Simulation summary

SrCeO3 (space group P3m1, #156), (11-20) facet, 3.9 Å slab by DFT (PBE) → mean distance to the closest neighbouring atom 2.156 Å, distance between the top and bottom atomic planes of the slab 2.285 Å, minimum distance between any two atoms 2.086 Å
GaNbO4 (space group I-4m2, #119), (100) facet, 3.8 Å slab by BLYP → E_vac − E_CBM 3.73 eV
Co (space group Fm-3m), (110) surface, 6.1 Å film by DFT (PBEsol) → mean distance to the closest neighbouring atom 2.353 Å, distance between the top and bottom atomic planes of the slab 4.676 Å, minimum distance between any two atoms 2.338 Å
ordered Ge0.125Si0.875 (space group Amm2, #38), neutral Li in an interstitial position (Li_i), 32-atom simulation cell, Si-rich chemical potentials by PET-OMAD-S (machine-learned potential) → formation energy E_f 0.08 eV
ordered W0.5Mo0.5O2 (space group Cm, #8) by PBE+D3(BJ) → computed lowest direct band-gap energy E_dir 1.373 eV
Pd3Pt2NiSi2Ge (space group Pm) by WC (remark: doubtful: it includes the strain energy of another functional's geometry) → Pd3Pt2NiGe3–Pd3Pt2NiSi3 mixing energy (Pm endmembers as reference) -14.89 meV/atom
Na2FeCdAs2 (space group P-4m2, #115) by DFT (PBE) → magnetic moment per atom 0.60 Bohr magnetons per atom
Hf2ZrTi2N5 (space group C2/m, #12) by RPBE → density of states N(E) averaged over approximately EF ± 0.4 eV 0.392 states/eV per atom
Hg4Zn2Se3Te3 (space group Pm, #6) by DFT (PBEsol) → E_form -0.26 eV/atom
YScN2 (space group P4/mmm), (110) surface, 21.3 Å film by BLYP (remark: doubtful: it includes the strain energy of another functional's geometry) → specific surface energy 0.69 J m-2
Ti5RuAl10 (space group P4mm, #99), Hf substituting for Ti (Hf_Ti) (site 3 of 5), doped with 10% hafnium by r2SCAN meta-GGA → cell length a 3.910 Å, unit-cell parameter c 16.33 Å, mean dopant–neighbour distance over the 12 closest atoms 2.850 Å, per-atom volume change ΔV/V0 1.018 %
2H-MoS2 (space group P63/mmc, #194), Nb substituting for Mo (Nb_Mo), 1/8 substitution by MACE-MPA-0 (machine-learned potential) (remark: doubtful: it includes the strain energy of another functional's geometry) → substitution energy E_sub -0.25 eV
TaVN2 (space group P-6m2, #187), (11-20) facet, 8.5 Å slab by DFT (PBE) (remark: doubtful: it includes the strain energy of another functional's geometry) → specific surface energy 2.91 J m-2
Ca3Ag3P2As (space group P-62m, #189) by WC → volume per atom 19.9 Å³ per atom
HfSSe (space group Cm, #8), ultrathin sheet, thickness of 2 layers by DFT-LDA → ionization energy 5.86 eV
CuInHfO4 (space group Imma, #74) by DFT (PBEsol) (remark: doubtful: a reported test of magnetic order or of stability may not show what is said of it) → computed VBM–CBM gap 0.59 eV
WMoSeTe3 (space group P3m1, #156), Br substituting for Se (Br_Se), 1/4 substitution by optB88-vdW (remark: doubtful: it includes the strain energy of another functional's geometry) → substitution energy E_sub 0.63 eV
ordered Ge1.5Si1.5N4 (space group P-6, #174), C substituting for N (C_N) (next to 2 Ge and 1 Si), 1/16 substitution by optB86b-vdW → net spin magnetisation per cell 0.999 μB, maximum local spin moment 0.361 μB
CSi2N4 (space group P21/m, #11) by non-SCC DFTB (tight binding) → volume per atom 9.0 Å³ per atom
MgZn2O3 (space group P3m1, #156), (11-20) facet, 8.0 Å slab by DFT (PBE) → computed lowest direct band-gap energy E_dir 1.780 eV [measured: MgZn2O3 (alloy, P63mc): band gap 3.99 eV (film, optical transmission)]
HfTiGe2Si2 (space group C2, #5), (100) facet, 4.4 Å slab by DFT (PBE) → specific surface energy 1.25 J m-2
BiSbSe2Te, I substituting for Te (I_Te) in a sheet, 1/7 substitution by r2SCAN+D3(BJ)-ATM (remark: doubtful) → E_vac − EF 4.66 eV
MgScPtSi (space group P63mc, #186), (10-10) facet, 3.7 Å slab by DFT-LDA → computed VBM–CBM gap 0.00 eV
WSiC2 (space group P3m1, #156), neutral vacant C site (Va_C) (next to 4 W), 32-atom host supercell by vdW-DF-C09 → density of states N(E) averaged over approximately EF ± 0.4 eV 0.299 states/eV per atom